## Ti₂Ba₃O₆ (I4/mmm, no. 139)
r2SCAN results
magnetic moment: 0.0 μ_B/atom

## NiNb₂Si₂ (Immm, no. 71), (121)-oriented surface
the study of adsorption in HSE06+D4 (starting from r²SCAN's structures) results
adsorption energy ΔE_O calculated with HSE06+D4: -1.27 eV

## YAuTe2 (Cm), (010) surface
r2SCAN results
IP: 4.9 eV

## MoSc₂O₆ (P321, no. 150)
r²SCAN+U, without spin-orbit coupling, at 300 K results
DOS effective mass of electrons m_de: 1.98 mₑ
valence-band DOS effective mass: 11.74 mₑ

## Li3Ba2TaN4 (C2/c)
HSE06 results
theoretical min. direct gap: 3.54 eV
theoretical SOC-corrected band gap: 3.41 eV

## TiSe₂ (Fd3̄m, no. 227), (100)-oriented surface
RPBE results
E_ads(H) from RPBE: 0.02 eV

## beta-PtO₂ (Pnnm, no. 58)
r2SCAN results
formation energy from the elements: -0.6 eV/atom
experiment: PtO2 (phase not stated): formation enthalpy -133.3 kJ/mol

## CuYTe₂ (P3m1, no. 156)
HSE06 results
theoretical min. direct gap: 2.11 eV
theoretical SOC-corrected band gap: 0.93 eV
experiment: CuYTe2 (low-temperature trigonal, P-3m1): band gap 0.6 eV (ceramic)